Computed values

With GGA-PBE, we obtain for Tb2PdNi2 [P4/mbm] a lattice constant a of 7.119 Å and a lattice parameter c of 3.679 Å.
Calculations on 14H-silicon carbide ((0001) in-plane biaxial strain of -3.6%) with GGA-PBEsol yield a lattice constant a of 2.974 Å, a lattice parameter c of 35.61 Å, a density of 3.418 g/cm^3, a mean nearest-neighbour (NN) spacing of 1.840 Å, a shortest C–neighbor distance in the first coordination shell of 1.840 Å and a largest C–ligand distance in the first coordination shell of 1.885 Å. In the lab, unstrained SiC (6H, P63mc) shows a density of 3.21 g/cm³. In the lab, unstrained SiC (P3m1) shows a = 3.08, c = 35.277 Å (diffraction).
With GGA-PBEsol, we obtain for ordered Hf0.25Zr0.5Ti0.25O2 [I-42m] ((110) in-plane biaxial strain of -2%) a lattice constant a of 5.031 Å, a lattice parameter c of 10.16 Å, a density of 6.940 g/cm^3, a mean nearest-neighbour (NN) spacing of 1.972 Å, a shortest Hf–neighbor distance in the first coordination shell of 2.128 Å and a largest Hf–ligand distance in the first coordination shell of 2.209 Å.
Calculations on Pb3HfZr2O9 [Cmmm] with r²SCAN yield a lattice constant a of 5.863 Å, a length of lattice vector b of 17.69 Å, a lattice parameter c of 4.134 Å, a density of 8.727 g/cm^3 and a mean nearest-neighbour (NN) spacing of 2.194 Å.